DFT results

1. SrYAuTe3 (space group P21/m, No. 11), free carriers (electrons): r2SCAN+SOC (remark: The undoped crystal's own electrons and holes change the coefficient by 10 μV/K or more up to 10¹⁸ per cm³ at 600 K and up to 10¹⁹ at 900 K, and the second set's often at heavier doping and lower temperature too. Those values hang on the gap, and on giving electrons and holes the same relaxation time. r2SCAN usually makes a gap too narrow. HSE06 gives these bands a gap of 0.79 eV) (S²σ/τ)_max at room temperature 3.5 ×10¹⁰ W/(m K² s), (S²σ/τ)_max at T = 600 K 10 ×10¹⁰ W/(m K² s), (S²σ/τ)_max at T = 900 K 18 ×10¹⁰ W/(m K² s)
2. SrMg5Sb4 (space group P-3m1): r2SCAN+rVV10 highest lattice vibrational frequency 295 cm⁻¹, maximum ωLO(Γ) 263 cm⁻¹, mean phonon frequency 151 cm⁻¹, Debye temp. (from avg. phonon frequency) 290 K, largest gap in the vibrational density of states (VDOS) 0 cm⁻¹, ZPVE 28.1 meV per atom
3. inverse perovskite barium lithium fluoride: DFT-r2SCAN Raman scattering efficiency of the most intense mode 0 ×10⁻⁹ per cm per sr, Raman scattering efficiency dS/dΩ summed over all modes 0 ×10⁻⁹ per cm per sr, average electronic permittivity εel 2.50
4. InGaSiF6 (space group P3m1): DFT-r2SCAN Fröhlich coupling constant α for holes 12.8, effective longitudinal optical phonon frequency 29 meV
5. SmIr2Ge2 (space group P4/nmm, No. 129): DFT-r2SCAN resistivity at room temperature with current parallel to a 37 μΩ·cm, resistivity parallel to c at room temperature 160 μΩ·cm
6. ordered W0.5Mo0.5S2 (space group P-3m1, No. 164): r2SCAN+rVV10 pressure derivative of the highest mode frequency 2.9 cm-1/GPa, mode Grüneisen parameter of the highest-frequency phonon 0.25, lowest mode gamma of vibrations at 50 cm-1 or higher 0.19, bulk modulus 41 GPa
7. CuAu-ordered copper indium ditelluride (space group P-4m2, No. 115): r2SCAN+rVV10 (remark: without LO-TO splitting) highest phonon wavenumber at q = 0 (without LO–TO splitting) 182 cm⁻¹
8. YCrSeO6 (space group P-31c, No. 163), absolute temperature 600 K: r2SCAN+U lattice contribution to the thermal conductivity parallel to a 6.7 W m⁻¹ K⁻¹, lattice contribution to the b-axis thermal conductivity 6.7 W m⁻¹ K⁻¹, c-axis lattice thermal conductivity 5.0 W m⁻¹ K⁻¹
9. FeAlTiO5 (space group Cmc21): r2SCAN+U and HSE06 maximum longitudinal piezoelectric stress coefficient 0.14 C/m², highest longitudinal piezoelectric charge constant d 0.9 pC/N, maximum piezoelectric strain constant in shear 3.5 pC/N, magnitude of the hydrostatic piezoelectric strain constant 0.0 pC/N, maximum longitudinal piezoelectric voltage coefficient g33* 6.3 mV m/N, max. thickness-mode k² 0.0 %
10. InAs3O9 (space group Cc, No. 9): DFT-r2SCAN (remark: signs depend on the cell's orientation) piezoelectric constant e11 -0.06 C/m², piezoelectric constant e12 -0.11 C/m², piezoelectric constant e13 -0.12 C/m², piezoelectric constant e15 -0.03 C/m², piezoelectric constant e24 0.23 C/m², piezoelectric constant e26 0.03 C/m²
11. alpha-manganese monoarsenide (space group P63/mmc, No. 194): DFT-r2SCAN mean vibrational wavenumber of the Mn sublattice 173 cm⁻¹, mean vibrational wavenumber of the As sublattice 150 cm⁻¹
12. titanium(IV) oxysulfate (TiO(SO4)) (space group Pnma, No. 62): DFT-r2SCAN formation enthalpy -2.2 eV per atom [experiment: TiO(SO4) (phase not stated): formation enthalpy -1637 kJ/mol, or -2.4238 eV/atom (298 K)]
13. ordered Hf0.5Ti0.5S2 (space group P2/m, No. 10), absolute temperature 300 K: r2SCAN+rVV10 lattice contribution to the thermal conductivity parallel to a 3.0 W m⁻¹ K⁻¹, lattice contribution to the b-axis thermal conductivity 5.3 W m⁻¹ K⁻¹, c-axis lattice thermal conductivity 1.5 W m⁻¹ K⁻¹
14. Ta3W (space group Immm): PBEsol+SOC phonon energy ħω below which 50% of the resistivity ρ(77 K) arises 15 meV
15. inverse perovskite Sc3InC, free carriers (electrons): r2SCAN+SOC (remark: The undoped crystal's own electrons and holes change the coefficient by 10 μV/K or more up to 10²⁰ per cm³ at 300 K, up to 10²⁰ at 600 K and up to 10²¹ at 900 K, and the second set's often at heavier doping and lower temperature too. Those values hang on the overlap, and on giving electrons and holes the same relaxation time. r2SCAN can close a real gap. HSE06 gives these bands no gap) thermoelectric power (TEP) at 900 K with doping of 1e+18 per cubic centimetre -11 μV K⁻¹, thermoelectric power (TEP) at 900 K with doping of 1e+19 per cubic centimetre -13 μV K⁻¹, thermoelectric power (TEP) at 900 K with doping of 1e+20 per cubic centimetre -30 μV K⁻¹, thermoelectric power (TEP) at 900 K with doping of 1e+21 per cubic centimetre -94 μV K⁻¹
16. SiAsS (space group P-1), electrons: r2SCAN+SOC thermoelectric power (TEP) at 900 K with doping of 1e+18 per cubic centimetre -679 μV K⁻¹, thermoelectric power (TEP) at 900 K with doping of 1e+19 per cubic centimetre -481 μV K⁻¹, thermoelectric power (TEP) at 900 K with doping of 1e+20 per cubic centimetre -287 μV K⁻¹, thermoelectric power (TEP) at 900 K with doping of 1e+21 per cubic centimetre -124 μV K⁻¹
17. AlTa3(PO4)6 (space group R3, No. 146): DFT-HSE06 ε_inf 2.85, n 1.69, Δn 0.027, optical reflectivity at photon energies below Eg 0.066, electronic polarizability 42.8 Å³ per formula unit
18. C14H8Ag2N8 (space group P-1): r2SCAN+rVV10 average volume per atom 11 Å^3/atom [experiment: volume 11.72 Å³/atom (293 K, diffraction)]
19. BaCu(CO3)F2 (space group P63/m, No. 176): DFT-r2SCAN highest lattice vibrational frequency 1507 cm⁻¹, maximum ωLO(Γ) 1507 cm⁻¹, mean phonon frequency 420 cm⁻¹, Debye temp. (from avg. phonon frequency) 806 K, largest gap in the vibrational density of states (VDOS) 327 cm⁻¹, ZPVE 78.2 meV per atom
20. TaON (space group I41md), holes: r2SCAN+SOC thermoelectric power (TEP) at 900 K with doping of 1e+18 per cubic centimetre 672 μV K⁻¹, thermoelectric power (TEP) at 900 K with doping of 1e+19 per cubic centimetre 475 μV K⁻¹, thermoelectric power (TEP) at 900 K with doping of 1e+20 per cubic centimetre 284 μV K⁻¹, thermoelectric power (TEP) at 900 K with doping of 1e+21 per cubic centimetre 146 μV K⁻¹
21. hcp Al (space group P63/mmc): DFT-r2SCAN electron–phonon coupling constant λ 0.44, percentage of the electron-phonon coupling constant λ from the three lowest branches 43 %, superconducting transition temperature 0.79 K, Tc^aniso 0.83 K, critical temperature Tc estimated with McMillan's equation 0.95 K, Allen-Dynes superconducting critical temperature 0.96 K [experiment: Al (Fm-3m): electron–phonon coupling constant 0.38 (by McMillan's formula); Al (cubic, Fm-3m): superconducting temperature 1.18 K]
22. ZnInGeAs3 (space group Cm), holes: HSE06+SOC thermoelectric power (TEP) at 600 K with doping of 1e+18 per cubic centimetre 194 μV K⁻¹, thermoelectric power (TEP) at 600 K with doping of 1e+19 per cubic centimetre 290 μV K⁻¹, thermoelectric power (TEP) at 600 K with doping of 1e+20 per cubic centimetre 145 μV K⁻¹, thermoelectric power (TEP) at 600 K with doping of 1e+21 per cubic centimetre 62 μV K⁻¹
23. AlAsS3 (space group C2/m, No. 12), valence-band holes: HSE06+SOC thermoelectric power (TEP) at room temperature with doping of 1e+18 per cubic centimetre 651 μV K⁻¹, thermoelectric power (TEP) at room temperature with doping of 1e+19 per cubic centimetre 453 μV K⁻¹, thermoelectric power (TEP) at room temperature with doping of 1e+20 per cubic centimetre 255 μV K⁻¹, thermoelectric power (TEP) at room temperature with doping of 1e+21 per cubic centimetre 64 μV K⁻¹
24. ZnGeTeO6 (space group P312, No. 149): DFT-r2SCAN (remark: without LO-TO splitting) highest phonon wavenumber at q = 0 (without LO–TO splitting) 710 cm⁻¹
25. Ba2Hf3O8 (space group C2/m, No. 12): DFT-r2SCAN formation enthalpy -3.6 eV per atom
26. ordered Hg0.25Cd0.75Se (space group P-43m, No. 215): r2SCAN+SOC (remark: The undoped crystal's own electrons and holes change the coefficient by 10 μV/K or more up to 10¹⁸ per cm³ at 600 K and up to 10¹⁹ at 900 K, and the second set's often at heavier doping and lower temperature too. Those values, of which some even have their sign reversed, hang on the gap, and on giving electrons and holes the same relaxation time. r2SCAN usually makes a gap too narrow. HSE06 gives these bands a gap of 0.94 eV) intrinsic electron or hole concentration at room temperature 2e+14 cm⁻³, intrinsic electron or hole concentration at 600 K 8.3e+16 cm⁻³, intrinsic electron or hole concentration at 900 K 8.5e+17 cm⁻³
27. Sr2Sn (space group Pnma): DFT-r2SCAN Sr RMS displacement per axis at 0 K 0.050 Å, Sn RMS displacement per axis at 0 K 0.044 Å
28. BaCaMgAs2 (space group Cmc21): r2SCAN+rVV10 constant-volume specific heat (Cv, 298 K) 0.336 kJ/(kg K)
29. Nb2Sn (space group I4/mmm, No. 139): PBEsol+SOC electron–phonon coupling constant λ 0.30, percentage of the electron-phonon coupling constant λ from the three lowest branches 34 %, superconducting transition temperature 0.00 K, Tc^aniso 0.00 K, electronic specific heat coefficient γ including electron-phonon enhancement 4.4 mJ/(K² mol of formula units), total DOS at the Fermi level (both spins) 0.48 per eV per atom
30. BaZnPF (space group P4/nmm, No. 129), free carriers (electrons): HSE06+SOC thermoelectric power (TEP) at 600 K with doping of 1e+18 per cubic centimetre -466 μV K⁻¹, thermoelectric power (TEP) at 600 K with doping of 1e+19 per cubic centimetre -272 μV K⁻¹, thermoelectric power (TEP) at 600 K with doping of 1e+20 per cubic centimetre -98 μV K⁻¹
31. lead tetraborate (PbB4O7) (space group Pmn21, No. 31), absolute temperature 600 K: DFT-r2SCAN heat-carrier mean free path (median) 3.7 nm, median group speed of heat-conducting phonon modes 2.8 km/s, median phonon lifetime (heat-carrying modes) 1.1 ps
32. AuAlS2 (space group P63/mmc), at 600 K: DFT-r2SCAN third- to second-order force ratio F3/F2 in percent at classical thermal displacements 24, percentage contribution of four-phonon processes to the scattering of heat-carrying phonons 16, percentage contribution of tunneling to thermal conductivity 2